Computed values

Within PBE+D3, ordered Ga$_{0.5}$Al$_{0.5}$As$_{0.5}$Sb$_{0.5}$ (P3m1) ([1$\bar{1}$00] axis strained uniaxially by +2.4%) is found to have a volume of 27 Å³ per atom.
Within DFT (PBEsol), ordered Ga$_{0.5}$Al$_{0.5}$P$_{0.75}$As$_{0.25}$ (Amm2) ([001]–[010] shear strain: +5.4%) is found to have a hole mass (harmonic mean over directions) of 0.268 m_e, an energy relative to the unstrained cell of 11.45 meV/atom and a shear stress of 3.249 GPa.
L10 AuAg (P4/mmm) (-0.5% biaxial strain in the (100) plane) was studied in SevenNet-l3i5 (machine-learned potential), where its lowest optical phonon at the zone centre (negative if imaginary) equals 93.27 cm⁻¹.
Within r2SCAN meta-GGA, BaNiAl4O8 (Imm2) is found to have a magnetic moment of 0.1 μB per atom.
ordered In$_{0.25}$Ga$_{0.25}$Al$_{0.5}$N (Aem2) was studied in DFT (PBEsol), where its volume equals 12 Å³ per atom.
Within LDA (VWN), Ge$_2$SbGaTe$_5$ (P3m1) (10% unlike-species pairs, P3m1 ordering) (remark: doubtful: it includes the strain energy of another functional's geometry) is found to have an energy relative to the P3m1 order with 20% unlike pairs of 8.967 meV/atom.
Ti$_6$ZrN$_7$ (C2/m) was studied in optB88-vdW (remark: doubtful: it includes the strain energy of another functional's geometry), where its formation energy equals -2.0 eV per atom.
Within r2SCAN meta-GGA, hexagonal gallium phosphide is found to have a calculated band gap of 1.7 eV. When GaP (P63mc) is measured, the band gap is 2.19 eV (nanostructure, film, 10 K, photoluminescence excitation).
Within SevenNet-l3i5 (machine-learned potential), Cu$_3$KO$_2$ (R$\bar{3}$m) is found to have a volume of 17 Å³ per atom.
Within SCAN, Hf2VRu3Si3 (Amm2) (remark: doubtful: it includes the strain energy of another functional's geometry) is found to have a formation energy of -0.8 eV per atom.
PdCo$_2$Si$_6$ (P$\bar{3}$m1) was studied in PET-OMat-S (machine-learned potential), where its lowest optical phonon at the zone centre (negative if imaginary) equals 74.97 cm⁻¹.
Within DFT (PBE), SnS (P63mc) is found to have a density of states within about 0.2 eV of the Fermi level of 0.078 states/eV per atom.
Within DFT (PBEsol), PdCs$_2$I$_6$ (Fm$\bar{3}$m) ([110] axis strained uniaxially by -1%) is found to have a lowest optical phonon at the zone centre (negative if imaginary) of 27.76 cm⁻¹.
Within PBE+D3(BJ), BiSb$_5$Te$_6$ (P3m1) ((0001) plane strained biaxially by +0.8%) is found to have an energy relative to the unstrained cell of 0.950 meV/atom and a mean in-plane stress, positive in tension of 0.589 GPa.
ordered Sn$_{0.5}$Si$_{0.5}$O$_2$ (Pc) ([010] axis strained uniaxially by +1%) was studied in PET-MAD-S 1.6 (machine-learned potential), where its energy relative to the unstrained cell equals 0.115 meV/atom and its uniaxial stress, positive in tension equals 0.192 GPa.
open-framework silicon (Si24) ((001) plane strained biaxially by -2.25%, remaining dimensions unchanged) was studied in HSE06 hybrid DFT, where its calculated smallest direct gap equals 1.069 eV. As measured, unstrained Si (Cmcm) has a smallest direct gap of 1.51 eV (single crystal, optical absorption).
Hg$_2$PBr (P3m1) was studied in DFT (PBE), where its density equals 7.812 g/cm³, its mean distance to the nearest neighbour equals 2.731 Å, its lattice constant a equals 4.111 Å, its lattice constant c equals 7.437 Å and its mean distance from the P site to its 6 nearest neighbours equals 2.731 Å.
MgCaCl$_4$ (C2/m) ([010] axis strained uniaxially by +1%) was studied in PBE+D3(BJ), where its lattice constant a equals 13.34 Å, its lattice constant b equals 3.874 Å, its lattice constant c equals 6.690 Å, its density equals 2.286 g/cm³, its mean distance to the nearest neighbour equals 2.554 Å and its shortest distance from Cl to its first shell of neighbours equals 2.490 Å.
WGeSi (Cm) (+1.6% uniaxial strain along [001]) was studied in PET-OMat-S (machine-learned potential), where its volume equals 15 Å³ per atom.
Within optB88-vdW, ReNbS$_2$Se$_2$ (P$\bar{6}$m2) ((0001) plane strained biaxially by -1.5%) is found to have a volume of 20 Å³ per atom.
Within DFT (PBEsol), AlSb (F-43m) (+1.6% biaxial strain in the (001) plane) is found to have a density of 4.163 g/cm³, a mean distance to the nearest neighbour of 2.681 Å, a shortest distance from Al to its first shell of neighbours of 2.681 Å, a longest distance from Al to its first shell of neighbours of 2.681 Å and a strain normal to the (001) plane of -1.631 %. In experiments on unstrained AlSb (F-43m), the density is 4.18 g/cm³ (solid at its melting point).
Within DFT (PBEsol), AlTaO$_4$ (aluminum tantalate) (P$\bar{1}$) (53% unlike-species pairs, P$\bar{1}$ ordering) (remark: doubtful: it includes the strain energy of another functional's geometry) is found to have a formation energy of -2.9 eV per atom.
Within DFT (PBE), Li2TaSbO6 (R3) (at 9 GPa) is found to have a static dielectric constant of 21.
Within PET-OMat-S (machine-learned potential), ordered Ge$_{0.25}$Si$_{0.75}$O$_2$ (P$\bar{4}$) ((001) plane strained biaxially by +2.4%) is found to have a volume of 16 Å³ per atom.
SnMgPb$_3$S$_5$ (I4mm) ((100) plane strained biaxially by +1%) was studied in SevenNet-l3i5 (machine-learned potential), where its energy relative to the unstrained cell equals 1.112 meV/atom and its mean in-plane stress, positive in tension equals 0.687 GPa.
A sheet of WReO6 (+1.2% biaxial strain in its plane) was studied in DFT (PBE) (remark: doubtful), where its density of states within about 0.2 eV of the Fermi level equals 0.258 states/eV per atom.
ordered InGa$_{0.5}$Al$_{0.5}$O$_3$ (R3) (5 GPa) was studied in PBE0, where its calculated band gap equals 4.5 eV.
V$_3$HfO$_8$ (P2/m) was studied in DFT (PBE), where its magnetic moment equals 0.2 μB per atom.
ordered In$_{0.5}$Sc$_{0.5}$N (P3m1) was studied in MACE-MPA-0 (machine-learned potential), where its bulk modulus equals 118 GPa.
Within DFT (PBEsol), NbO$_2$F (niobium dioxyfluoride) (P4/mmm) is found to have a calculated band gap of 1.0 eV. In the lab, NbO2F (alloy, Pm-3m) shows a band gap of 3.2 eV.
Within r2SCAN meta-GGA, a two-dimensional structure of Ta$_2$NiSe$_5$ (tantalum nickel selenide) is found to have a formation energy of -0.8 eV per atom.
α-gallium(III) oxide was studied in DFT (PBEsol), where its volume equals 10 Å³ per atom. When Ga2O3 (C2/m) is measured, the volume is 10.44 Å³/atom (273 K, diffraction).